{"formula": "yttrium copper manganese germanide YCuMnGe2", "sg": "I-4m2, no. 119", "case": "neutral germanium-on-copper antisite (Ge(Cu)), 25 atoms per supercell", "xc": "HSE12s", "density of electronic states g(E) within roughly 0.4 eV on either side of the Fermi level [states/eV per atom]": 0.254, "near-EF spin polarization [%]": -12.33, "total spin moment per cell [μ_B]": 19.17, "maximum site-projected spin moment [μ_B]": 4.155}
{"formula": "In4Al3P6As", "sg": "R3m, no. 160", "case": "germanium-for-indium substitution (Ge(In)) (site 1 of 4), 1/12 substitution", "xc": "HSE06", "calculated largest Eg near the Fermi energy [eV]": 1.158, "calculated E_gap (HOMO-LUMO) [eV]": 0.000}
{"formula": "Mg3Zn8Al", "sg": "Cm", "case": "neutral Al-on-Mg antisite (next to 1 Al, 3 Mg and 12 Zn), 36-atom cell", "xc": "r2SCAN", "density of electronic states g(E) within roughly 0.4 eV on either side of the Fermi level [states/eV per atom]": 0.278}
{"formula": "BaBF5", "sg": "Pmn21, no. 31", "case": "germanium-for-boron substitution (Ge(B)), 1/4 substitution", "xc": "evGW@r2SCAN", "calculated E_gap (HOMO-LUMO) [eV]": 5.933}
{"formula": "Y2Rh3PdIn2", "sg": "P3m1", "case": "neutral Pd interstitial, 32-atom cell", "xc": "r2SCAN-L", "density of electronic states g(E) within roughly 0.4 eV on either side of the Fermi level [states/eV per atom]": 0.569}
{"formula": "ordered Cd0.8Zn0.2S0.2Te0.5Se0.3", "sg": "C2, no. 5", "xc": "PBEsol", "directionally averaged hole effective mass (harmonic mean) [m0]": 0.161, "formation energy referenced to the Imm2 phases of Cd4ZnSTe4 and Cd4ZnSSe4 [meV per atom]": 4.622}
{"formula": "Cs2ReFBr5(100) surface", "sg": "I4mm, no. 107", "case": "t_film = 14.9 Å", "xc": "r2SCAN+D3(BJ)", "remark": "not the ground state", "conduction band minimum below the vacuum level [eV]": 4.38}
{"formula": "sodium gallium telluride NaGaTe2", "sg": "I-42d, no. 122", "case": "germanium-for-gallium substitution (Ge(Ga)), 1/8 substitution", "xc": "mBJ", "calculated largest Eg near the Fermi energy [eV]": 1.030, "calculated E_gap (HOMO-LUMO) [eV]": 0.262}
{"formula": "scandium ruthenium silver carbide Sc2RuAgC", "sg": "P4/mmm, no. 123", "case": "gold-for-ruthenium substitution (Au(Ru)), 1/6 substitution", "xc": "r2SCAN", "a-axis length [Å]": 4.590, "c-axis lattice parameter [Å]": 3.890, "mean dopant-site bond length (CN = 2) [Å]": 2.013, "per-atom volume change ΔV/V0 [%]": 1.023}
{"formula": "CaMg5Pt6 intermetallic", "sg": "Cmmm, no. 65", "case": "(010) surface, t_film = 19.1 Å", "xc": "PBEsol", "WF [eV]": 4.08}
{"formula": "Ca2CuO2Cl2", "sg": "I4/mmm", "case": "(100) surface, 9.6 Å film", "xc": "HSE06", "remark": "doubtful", "WF [eV]": 4.60}
{"formula": "Ca2Mg3Au2Ga intermetallic", "sg": "Cm, no. 8", "xc": "SevenNet-0 (machine-learned potential)", "remark": "without LO-TO splitting", "highest optical phonon frequency at Γ [1/cm]": 228}
{"formula": "U3Si", "sg": "I4/mcm", "case": "(101) surface, 7.3 Å film", "xc": "r2SCAN", "specific surface energy [J/m^2]": 1.82}
{"formula": "vanadium hafnium tantalum carbide VHf2TaC4", "sg": "R-3m, no. 166", "case": "(11-20) surface, t_film = 4.7 Å", "xc": "r2SCAN", "specific surface energy [J/m^2]": 3.64}
{"formula": "Cd6HgS5Se2", "sg": "R3m", "case": "neutral S vacancy (site 4 of 5), 42-atom cell, from the pure elements", "xc": "PET-MAD-S 1.6+D3(BJ) (machine-learned potential)", "formation enthalpy [eV]": 3.17}
{"formula": "La6CO5", "sg": "C2/m, no. 12", "case": "neutral vacancy on the oxygen sublattice (V(O)) (site 3 of 3), 36-atom supercell, referenced to the pure elements", "xc": "r2SCAN+rVV10", "remark": "doubtful: it includes the strain energy of another functional's geometry", "formation enthalpy [eV]": 6.97}
{"formula": "TiPtSTe3", "sg": "P3m1, no. 156", "case": "neutral platinum-on-titanium antisite (Pt(Ti)), 24 atoms per supercell", "xc": "HSE06+D3(BJ)", "remark": "doubtful", "total spin moment per cell [μ_B]": 0.350}
{"formula": "MgGa5", "sg": "C2/m", "case": "neutral B interstitial, 36-atom cell", "xc": "r2SCAN", "density of electronic states g(E) within roughly 0.4 eV on either side of the Fermi level [states/eV per atom]": 0.340}
{"formula": "AgPd5Al9 intermetallic", "sg": "R3, no. 146", "xc": "r2SCAN+SOC", "remark": "doubtful: it includes the strain energy of another functional's geometry", "heat of formation [eV atom⁻¹]": -0.68}
{"formula": "Ba2Mg5Ag5 intermetallic", "sg": "Pmmm, no. 47", "xc": "PBEsol", "density of electronic states g(E) within roughly 0.4 eV on either side of the Fermi level [states/eV per atom]": 0.531}
{"formula": "CoPtZn2 intermetallic", "sg": "Fm-3m, no. 225", "case": "(110) surface, t_film = 10.4 Å", "xc": "mBEEF", "WF [eV]": 4.89}
{"formula": "LaTaN2O(010) surface", "sg": "P21/m, no. 11", "case": "t_film = 7.8 Å", "experiment": "bulk LaTaN2O (C2/m): band gap = 1.99 eV (powder, diffuse reflectance)", "xc": "HSE06", "calculated band-gap energy [eV]": 3.41}
{"formula": "TaNb3Al12", "sg": "P2/m", "case": "neutral Nb-on-Al antisite (site 6 of 6), 32-atom cell, from the pure elements", "xc": "PBEsol", "formation enthalpy [eV]": 1.31}
{"formula": "LuHOSe", "sg": "P21/m", "case": "(100) surface, 10.1 Å film", "xc": "HSE06", "film thickness (nucleus to nucleus) [Å]": 8.761, "shortest interatomic distance [Å]": 0.970}